Calculated properties

In experiments on Fe2Ni (alloy, Fm-3m), the bulk modulus is 101.6 GPa (298 K, adiabatic). r2SCAN predicts that orthorhombic intermetallic Fe2Ni [Cmcm] has a bulk modulus of 185 GPa.

r2SCAN gives orthorhombic intermetallic PdAu4In2 [Cmmm] a bulk modulus of 118 GPa.

r²SCAN+U gives La2FePdO6 [C2/m] a bulk modulus of 161 GPa.

r2SCAN gives monoclinic intermetallic Zr4Au2In5 [P2/m] a bulk modulus of 104 GPa.

r²SCAN+U gives orthorhombic cesium nickel fluoride (Cs4Ni3F10) [Cmce] a bulk modulus of 40 GPa.

r2SCAN gives monoclinic intermetallic La4NiCu3 [Pm] a bulk modulus of 52 GPa.

r2SCAN gives monoclinic intermetallic Mg3Zn2In2 [C2/m] a bulk modulus of 49 GPa.

r2SCAN predicts that rhombohedral CdGa4As4Se [R3m] has a bulk modulus of 67 GPa.

r2SCAN predicts that Nb2MoRu [P4/mmm] has a bulk modulus of 239 GPa.

r2SCAN gives SrRuSbO6 [P312] a bulk modulus of 103 GPa.

r2SCAN predicts that monoclinic cesium zirconium tungsten oxide (Cs2ZrW3O12) [C2] has a bulk modulus of 92 GPa.

r2SCAN predicts that SrFeRhSi2 [I-4m2] has a bulk modulus of 78 GPa.

r2SCAN predicts that tetragonal lanthanum osmium germanide (LaOsGe3) [I4mm] has a bulk modulus of 108 GPa.

r2SCAN gives monoclinic potassium yttrium polyphosphate [C2/c] a bulk modulus of 38 GPa.

r²SCAN+U gives monoclinic Ni3Se4O10Cl2 [C2/m] a bulk modulus of 49 GPa.

r2SCAN gives Sc3CoNi [Pmmn] a bulk modulus of 91 GPa.

r²SCAN+U predicts that Ba2CrTaO6 [P63/mmc] has a bulk modulus of 153 GPa.

r2SCAN predicts that hexagonal potassium magnesium oxide (K6MgO4) [P6_3mc] has a bulk modulus of 39 GPa.

r2SCAN gives YFeRuSi2 [I-4m2] a bulk modulus of 148 GPa.

r²SCAN+rVV10 predicts that monoclinic Y6BiAs3Se2 [C2/m] has a bulk modulus of 79 GPa.

r2SCAN gives tetragonal intermetallic Ba2Ag3ZnSn4 [P-4m2] a bulk modulus of 54 GPa.

r2SCAN predicts that tetragonal intermetallic Y2MgAg [P4/mmm] has a bulk modulus of 53 GPa.

r²SCAN+rVV10 gives rhombohedral AgSb2TeSe3 [R-3m] a bulk modulus of 55 GPa.

r²SCAN+rVV10 predicts that monoclinic NH4Sn(SO4)F [P2_1/c] has a bulk modulus of 26 GPa.

r²SCAN+rVV10 predicts that cubic Sr4GeAs4 [P-43n] has a bulk modulus of 48 GPa.

r2SCAN gives monoclinic La2C2O [C2/c] a bulk modulus of 74 GPa.

r2SCAN gives cubic intermetallic NpNi2 [Fd-3m] a bulk modulus of 131 GPa.

r2SCAN gives monoclinic intermetallic Ba3IrAu [P2_1/m] a bulk modulus of 23 GPa.

r²SCAN+rVV10 gives tetragonal cadmium indium tin arsenide (CdIn2SnAs4) [I-42m] a bulk modulus of 59 GPa.

r2SCAN predicts that hexagonal intermetallic TiCu3Al2 [P6_3/mmc] has a bulk modulus of 139 GPa.

r2SCAN gives tetragonal intermetallic Hf4RhAg [P4/mmm] a bulk modulus of 136 GPa.

r2SCAN gives hexagonal intermetallic Nd7Pt3 [P6_3mc] a bulk modulus of 56 GPa.